DFT results

With Stillinger-Weber (force field), we obtain for CdZn3Se3Te in Cm a volume of 25.3 Å³ per atom.
Calculations on Ta2W2Se6TeS in Cm with BEEF-vdW yield a volume of 23.4 Å³ per atom.
With MS1, we obtain for TaMoRh6 in P-6m2 a volume of 14.1 Å³ per atom.
With r²SCAN, we obtain for Al2BP3 in P3m1 a volume of 17.6 Å³ per atom.
With r2SCAN+rVV10, we obtain for Cd4MnSe2Te3 in Imm2 (remark: not the ground state) a volume of 31.4 Å³ per atom.
In experiments on ZrNi2 (Fd-3m), the volume is 13.78 Å³/atom (diffraction). Calculations on cubic Laves phase ZrNi2 with mBEEF yield a volume of 13.6 Å³ per atom.
With r2SCAN-L, we obtain for In3Al2N3As2 in R3m a volume of 18.1 Å³ per atom.
Calculations on Mg3ZnO4 in P4/mmm with r²SCAN yield a volume of 9.4 Å³ per atom.
Calculations on Mo6RuAl in Pm-3 with OFR2 yield a volume of 15.1 Å³ per atom.
Calculations on Be4S3O in P-43m with LDA yield a volume of 11.8 Å³ per atom.
Measurements on NiSi2 (Fm-3m) find a volume of 13.17 Å³/atom (diffraction). Calculations on NiSi2 (nickel disilicide) in Fm-3m with LDA yield a volume of 12.8 Å³ per atom.
With HSE06, we obtain for YAgGe2S4 in P2/m a volume of 20.7 Å³ per atom.
With LDA, we obtain for SrCa2Ag in P4mm a volume of 32.7 Å³ per atom.
With r²SCAN, we obtain for Zr2Sn in I4/mmm a volume of 22.5 Å³ per atom.
Calculations on ZrAgGa2 in P4/mmm (at 4.5 GPa) with r²SCAN yield a volume of 16.9 Å³ per atom.
With r²SCAN, we obtain for LiTiRhPb in F-43m a volume of 16.1 Å³ per atom.
With LDA, we obtain for half-Heusler HfPtGe in F-43m a volume of 18.5 Å³ per atom.
With BEEF-vdW, we obtain for SrMgPtGe2 in I-4m2 (+1.5% biaxial strain in the (001) plane) a volume of 21.7 Å³ per atom.
Calculations on Be2Hg2STe3 in Pmm2 with MS-PBEl yield a volume of 26.3 Å³ per atom.
With PBEsol, we obtain for Y2In2Se in R-3m a volume of 24.8 Å³ per atom.
Calculations on Pd7Hg in Fm-3m with LDA yield a volume of 14.7 Å³ per atom.
With AM05, we obtain for LaNi2As2 in P-3m1 a volume of 18.4 Å³ per atom.
With PBEsol, we obtain for ordered Cd0.75Hg0.25Te in P-43m a volume of 34.2 Å³ per atom.
Calculations on TaVMo2 in C2/m with r2SCAN+D3(BJ)-ATM+SOC yield a volume of 15.5 Å³ per atom.
Calculations on TaRhCo in P6_3/mmc (+1.5% biaxial strain in the (0001) plane) with MACE-MPA-0 (machine-learned potential) yield a volume of 14.2 Å³ per atom.
Calculations on InFeF6 in P-1 (-1.5% uniaxial strain along [11-20]) with HSE06 yield a volume of 14.7 Å³ per atom.
With MACE-MPA-0 (machine-learned potential), we obtain for Li2InAlS4 in I-4 a volume of 21.7 Å³ per atom.
With HSEsol, we obtain for TiIrCu in Cmcm (at 7.5 GPa) a volume of 13.2 Å³ per atom.
With LDA+U, we obtain for AuCuGa2O4 in P-6m2 a volume of 11.1 Å³ per atom.
Calculations on ordered Sn0.5Ge0.5Te in P4/mmm with MACE-MPA-0 (machine-learned potential) yield a volume of 29.9 Å³ per atom.
Calculations on BaZnGa in Imm2 with HSE06 yield a volume of 26.9 Å³ per atom.
With HSEsol, we obtain for LaScS2 in P4/mmm a volume of 21.4 Å³ per atom.